Calculated properties

Q: What does LDA+U give for LiTiTe2 (P-3m1)?
A: The volume is 23 A^3/atom.

Q: What does MS2 give for B1 KI (at p = 4 GPa)?
A: The volume is 36 A^3/atom.
As measured, KI (Fm-3m) at ambient pressure has a volume of 43.78 Å³/atom (diffraction).

Q: What does DFT (PBEsol) give for SiC (P-6m2)?
A: The volume is 9 A^3/atom.
In the lab, SiC (51-layer polytype, R3m) shows a volume of 10.34 Å³/atom (diffraction).

Q: What does PET-OMAD-S (machine-learned potential) give for CuLi2As (P6_3/mmc, #194)?
A: The volume is 15 A^3/atom.

Q: What does PET-OMAD-S (machine-learned potential) give for NaCl-type SrSe?
A: The volume is 30 A^3/atom.
Measurements on it find a volume of 30.23 Å³/atom (diffraction).

Q: What does revPBE give for NaNGeO (R3m)?
A: The volume is 20 A^3/atom.

Task: estimate the PET-OMAD-S (machine-learned potential) result for SbAlP2 (P3m1).
Answer: volume 25 A^3/atom

Q: What does vdW-DF-cx give for Au (Fm-3m) (at 12 GPa)?
A: The volume is 16 A^3/atom.
As measured, Au (Fm-3m) at ambient pressure has a volume of 16.88 Å³/atom (293 K, diffraction).